Computed values

RPBE predicts that RuIr$_3$Ni$_2$ in P3m1 has a volume of 14 Å³ per atom.
PBE gives NiAsSe in P2$_1$3 a volume of 17 Å³ per atom. As measured, it has a volume of 16.66 Å³/atom (diffraction).
PET-OMat-S (machine-learned potential) predicts that Ba$_2$LaIrO$_6$ in R-3 (-1.2% (0001) biaxial strain) has a volume of 16 Å³ per atom.
PBEsol gives AuYTe$_2$ in P3m1 a volume of 31 Å³ per atom.
PET-OMat-S (machine-learned potential) gives Ti$_5$VC$_4$ in P-3m1 a volume of 12 Å³ per atom.
MACE-MPA-0 (machine-learned potential) predicts that FeGa in Pm-3m has a volume of 12 Å³ per atom. Measurements on FeGa (R-3m) find a volume of 13.33 Å³/atom (diffraction).
LDA predicts that Mg$_6$SeTe$_5$ in Cmmm (+1.6% (001) biaxial strain) has a volume of 26 Å³ per atom.
PET-OMAD-S (machine-learned potential) gives Ba$_3$WS$_6$ in Fm-3m (at 3 GPa) a volume of 27 Å³ per atom.
rev-vdW-DF2 gives 1T-cobalt ditelluride a volume of 22 Å³ per atom. Experiment gives CoTe2 (Pnnm) a volume of 21.60 Å³/atom (diffraction).
PET-OMAD-S (machine-learned potential) gives rock salt lutetium monoselenide in Fm-3m a volume of 22 Å³ per atom. In the lab, it shows a volume of 21.67 Å³/atom (diffraction).
LDA gives Fe3Co2Pd2 in R3m (-2.4% uniaxial strain along [0001]) a volume of 12 Å³ per atom.
r²SCAN+rVV10 predicts that PdReSe2Te2 in Pm has a volume of 23 Å³ per atom.
LDA gives Ba$_2$PdO$_3$ in Immm (+1.5% (001) biaxial strain) a volume of 17 Å³ per atom. Experiment gives unstrained Ba2PdO3 (Immm) a volume of 17.39 Å³/atom (diffraction).
PBEsol gives GeZnO$_2$ in P3m1 (remark: doubtful) a volume of 14 Å³ per atom.
PET-OMat-S (machine-learned potential) gives Cd$_3$ZnS$_4$ in Cmmm a volume of 20 Å³ per atom.
LDA gives Co$_2$MoVP$_4$ in P-6m2 ([0001] axis strained uniaxially by -1.5%) a volume of 12 Å³ per atom.